Calculations on baddeleyite-type tantalum oxynitride with HSE06 yield a net magnetic moment of 0.00 μB/atom. With r2SCAN, we obtain for PdRu2O4 (P2/m) a net magnetic moment of 0.02 μB/atom. With r2SCAN, we obtain for ScPtZn2 (Pmmn, #59) a net magnetic moment of 0.00 μB/atom. Calculations on LuIrB4 (Pbam, #55) with r2SCAN yield a net magnetic moment of 0.00 μB/atom. Calculations on Ca2Mg3CdNiS7 (Pc) with r2SCAN yield a net magnetic moment of 0.00 μB/atom. Calculations on CdVO3 (Imma, #74) with r2SCAN+U (remark: the magnetic order is undecided) yield a net magnetic moment of 0.20 μB/atom. In experiments on CdVO3 (Pnma), the net moment is 0.2 μB/atom (roughly, at 2 K, by SQUID magnetometry, on a polycrystal). With r2SCAN, we obtain for V3Ni2Si (Fd-3m) a net magnetic moment of 0.84 μB/atom. Calculations on Ba3Sb2P4 (P2_1, #4) with r2SCAN yield a net magnetic moment of 0.00 μB/atom. With r2SCAN+rVV10, we obtain for KScTe2 (R-3m) a net magnetic moment of 0.00 μB/atom. With r2SCAN, we obtain for Ni4Pd6Te (P4/mmm, #123) (remark: the magnetic order is undecided) a net magnetic moment of 0.39 μB/atom. Calculations on Ti5NiN (P2_1/m, #11) with r2SCAN yield a net magnetic moment of 0.00 μB/atom. Calculations on Mg2FeCoGe2 (P-4m2, #115) with r2SCAN yield a net magnetic moment of 0.00 μB/atom. With r2SCAN, we obtain for Cr2Cu5Ga3 (Pmm2) a net magnetic moment of 0.00 μB/atom. With r2SCAN, we obtain for YRhZnSi (Pnnm) a net magnetic moment of 0.00 μB/atom. With r2SCAN, we obtain for W4CrFePtCu (P-1) a net magnetic moment of 0.25 μB/atom. Calculations on La3Zr5Ta2 (P4/mmm, #123) with r2SCAN yield a net magnetic moment of 0.00 μB/atom. Calculations on CrRu4 (R-3m, #166) with r2SCAN yield a net magnetic moment of 0.00 μB/atom. Calculations on Al3C (P1, #1) with r2SCAN yield a net magnetic moment of 0.00 μB/atom. Calculations on FeGa2Al (P4_2/mnm, #136) with r2SCAN yield a net magnetic moment of 0.00 μB/atom. Calculations on hexagonal Y(OH)3 (P63/m) with r2SCAN+rVV10 yield a net magnetic moment of 0.00 μB/atom. With r2SCAN, we obtain for La12Co6Sn (Im-3, #204) (remark: the magnetic order is undecided) a net magnetic moment of 0.03 μB/atom. With r2SCAN, we obtain for FeIn4Si5 (P3m1, #156) a net magnetic moment of 0.00 μB/atom. Calculations on GeBAsO6 (Cc, #9) with r2SCAN yield a net magnetic moment of 0.00 μB/atom. With r2SCAN+U+rVV10, we obtain for MnGa2Cl8 (Pc, #7) (remark: the magnetic order is undecided) a net magnetic moment of 0.45 μB/atom. With r2SCAN, we obtain for Cu5RuO4 (P-1, #2) a net magnetic moment of 0.03 μB/atom. With r2SCAN, we obtain for WRe4OsC3 (P-6m2, #187) a net magnetic moment of 0.00 μB/atom. Calculations on VPd2Au (I4/mmm, #139) with r2SCAN yield a net magnetic moment of 0.00 μB/atom. With r2SCAN+U, we obtain for TiIrF5 (P4/m, #83) a net magnetic moment of 0.00 μB/atom. With r2SCAN+U, we obtain for NiW2O6 (C2/m) a net magnetic moment of 0.00 μB/atom. With r2SCAN, we obtain for CuScO (P4/nmm, #129) a net magnetic moment of 0.00 μB/atom. Calculations on cubic Sr2NiIrO6 with r2SCAN+U yield a net magnetic moment of 0.00 μB/atom. Calculations on V2Mn3 (C2/m, #12) with r2SCAN yield a net magnetic moment of 0.00 μB/atom.